According to hybrid DFT (HSE06), the barium strontium titanium oxide BaSrTi₂O₆ (Amm2) has a calculated minimum direct band gap of 3.658 eV. Measurements on BaSrTi2O6 (alloy, Pm-3m) find a smallest direct gap of 3.96 eV (film, optical transmittance).
At the GW (G0W0 from PBEsol) level, rock-salt RbBr (Fm3̄m) shows a calculated minimum direct band gap of 6.822 eV. In experiments on it, the band gap is 7.2 eV (rock salt, mostly low-temperature values).
At the HSE06@PBE level, the lead hafnium tin oxide Pb₂HfSnO₆ (Pmm2) (uniaxial [100] strain of +1.6%, laterally clamped) shows a calculated minimum direct band gap of 3.635 eV.
At the TPSS level, a nanosheet of ordered As₂S₁.₅Se₁.₅ shows a calculated minimum direct band gap of 1.029 eV.
At the revTPSS level, BaPbPI (Pmm2) (remark: doubtful: the gap is so narrow that the bands may be crossed or inverted) shows a calculated minimum direct band gap of 0.945 eV.
According to GW (G0W0 from PBE), La2SSe2 (P-6m2) (-1.2% biaxial strain in the (10-10) plane) has a calculated minimum direct band gap of 2.468 eV.
At the PW91 level, rutile MgF2 (P42/mnm) (+2% biaxial strain in the (001) plane) shows a calculated minimum direct band gap of 6.770 eV. Experiment gives unstrained MgF2 (P42/mnm) a band gap of 12.4 eV (reflectance).
At the hybrid DFT (HSE06) level, c-BN (+1.5% uniaxial strain parallel to [111]) shows a calculated minimum direct band gap of 10.12 eV. When BN (hexagonal (h-BN), P63/mmc) is measured, the smallest direct gap is 6.4 eV (film, 300 K, photocurrent spectroscopy).
At the HSE06@PBE level, orthorhombic MgGeN2 (Pna21) (-3% biaxial strain in the (001) plane, other dimensions held) shows a calculated minimum direct band gap of 4.784 eV. In the lab, MgGeN2 (Pna21) shows a band gap of 4.28 eV (film, optical transmittance).
According to DFT (PBE), Cs₂PbGeI₆ (P4/mmm) (P = 1.5 GPa) has a calculated minimum direct band gap of 0.591 eV.
At the PBEsol+D3 level, ordered Ga₀.₇₅Al₀.₂₅N (P3m1) shows a calculated minimum direct band gap of 2.381 eV. Experiment gives Ga0.75Al0.25N (alloy, P63mc) a band gap of 3.95 eV (film, 106 nm, 300 K, spectroscopic ellipsometry).
At the HSE06@PBE level, NaLiClBr (R3m) shows a calculated minimum direct band gap of 5.583 eV.
At the DFT (PBE) level, the thallium tantalum niobium oxide Tl₂TaNbO₆ (P4/mmm) (+1% uniaxial strain parallel to [110]) (remark: doubtful: the gap is so narrow that the bands may be crossed or inverted) shows a calculated minimum direct band gap of 0.076 eV.
At the DFT (LDA) level, LiSbO₂ (P4mm) (-1.6% uniaxial strain parallel to [110]) shows a calculated minimum direct band gap of 1.795 eV.
At the GW (G0W0 from PBEsol) level, Li₃PS₄ (I4̄2m) shows a calculated minimum direct band gap of 4.571 eV.
At the hybrid DFT (HSE06) level, β-GeTe shows a calculated minimum direct band gap of 0.346 eV.